Simulation summary

crystal & symmetry & functional & remark & bulk modulus [GPa] & measured \\
\hline
Co$_2$SnSi$_2$ & P$\bar{3}$m1 & PET-OMAD-S (machine-learned potential) & - & 155 & - \\
K$_2$SnBr$_4$ & C2/m & rev-vdW-DF2 & doubtful: it relaxed to a cell whose proportions differ from the given one's by over 8% & 16 & - \\
Zn$_2$MgAl$_2$ & I4/mmm & PET-MAD-S 1.6 (machine-learned potential) & - & 72 & - \\
SrGeSSe & P4/mmm & PET-OMat-S (machine-learned potential) & - & 51 & - \\
GaAl$_2$PSb$_2$ & P3m1 & PET-OMAD-S (machine-learned potential) & - & 56 & - \\
In2Ga3As3Sb2 & R3m & MACE-MPA-0 (machine-learned potential) & - & 47 & - \\
MoRu$_2$Ni & P4/mmm & HSE & - & 313 & - \\
Ba$_3$WO$_6$ & C2/m & PET-OMat-S (machine-learned potential) & - & 90 & - \\
Ga$_4$AsBi$_3$ & P$\bar{4}$3m & SevenNet-0 (machine-learned potential) & - & 38 & - \\
Li2HgBr2I2 & P1 & PET-OMat-S (machine-learned potential) & - & 11 & - \\
V$_2$PdAgS$_4$ & P$\bar{3}$m1 & PET-MAD-S 1.6 (machine-learned potential) & - & 101 & - \\
Ba$_3$AlO & Pm$\bar{3}$m & GGA-PBEsol & - & 37 & - \\
SrN2 & I4/mmm & GGA-PBEsol & - & 79 & bulk modulus = 78 GPa (298 K, synchrotron powder XRD in a diamond-anvil cell) \\
IrRhZnAl & F-43m & GGA-PBEsol & - & 226 & - \\
NaLa$_2$RbTe$_4$ & P2/m & MACE-MPA-0 (machine-learned potential) & - & 25 & - \\
CaMg$_2$Cd$_3$ & P4/mmm & optPBE-vdW & - & 38 & - \\